First-principles data

HSE06 gives CaMg2S3 in Immm a theoretical bandgap of 4.13 eV.
M06-SX gives L21 TaCo2Al (-0.75% biaxial strain parallel to (001)) a theoretical bandgap of 0.00 eV.
HSE06 predicts that CaO2 in Cmcm (on the lattice of SrO2) has a theoretical bandgap of 4.18 eV.
HSE06 predicts that GaAlAsSb in Pmm2 has a theoretical bandgap of 0.84 eV.
DD-RSH-CAM gives NaAlPH in P63mc a theoretical bandgap of 3.53 eV.
WC predicts that GaAl2PAs2 in I-4m2 (-2% uniaxial strain along [001]) has a theoretical bandgap of 1.23 eV.
DD-RSH-CAM gives HOF in P2_12_12_1 (at a pressure of 3 GPa) a theoretical bandgap of 11.61 eV.
TM predicts that Pt2PdGa in P4/mmm has a theoretical bandgap of 0.00 eV.
rev-vdW-DF2 gives TaRu3Si2 in P4/mmm a theoretical bandgap of 0.00 eV.
HSE06 predicts that KLi2Sb in R-3m has a theoretical bandgap of 1.18 eV.
HSE06 gives Cu2SnGaP4 in I-4 (fixed Cu2SnSiP4 cell) a theoretical bandgap of 0.00 eV.
LDA gives Li4NCl in R-3m (+0.5% biaxial strain in the (0001) plane) a theoretical bandgap of 1.64 eV.
HSE06 predicts that Pb2Ti3O8 in C2/m (+1.5% biaxial strain in (010), no Poisson relaxation) has a theoretical bandgap of 3.01 eV.
HSE06 gives Mg3ZnO4 in P3m1 (+2% uniaxial strain along [0001]) a theoretical bandgap of 3.66 eV.
HSE12s gives TaNbAu3 in Cmcm a theoretical bandgap of 0.00 eV.
GW (G0W0@HSE06) gives SrCaSnO4 in Pmc21 a theoretical bandgap of 5.01 eV.
HSE06 gives BaZn2O3 in Immm a theoretical bandgap of 3.15 eV.
r2SCAN0 gives BeCN2 in I-42d (at a pressure of 3 GPa) a theoretical bandgap of 6.76 eV.
AM05 predicts that CaGe in Cmcm has a theoretical bandgap of 0.00 eV.
r2SCAN predicts that CsZnBiBr6 in P312 has a theoretical bandgap of 3.81 eV.
LC-ωPBE gives Pb5SnS4Se2 in P-3m1 (-1.2% biaxial strain parallel to (11-20)) a theoretical bandgap of 4.07 eV.
HSE06 predicts that HgCN2 in P2_1/c has a theoretical bandgap of 3.21 eV.
HISS predicts that Pd10ZnHg in C2/m has a theoretical bandgap of 0.00 eV.
r2SCAN+D3(BJ)-ATM gives In3Al2P5 in I-4m2 a theoretical bandgap of 1.66 eV. Experiment gives In3Al2P5 (alloy, P63mc) a band gap of 2.23 eV (nanostructure, 300 K, photoluminescence).